How well do first-principles methods describe C8H6Cl2LiN2O5 (P-1)?

Volume
- calculated, r2SCAN+rVV10: 11.61 Å³/atom
- measured: 12.07 Å³/atom (120 K, diffraction)
- measured: 12.33 Å³/atom (293 K, diffraction)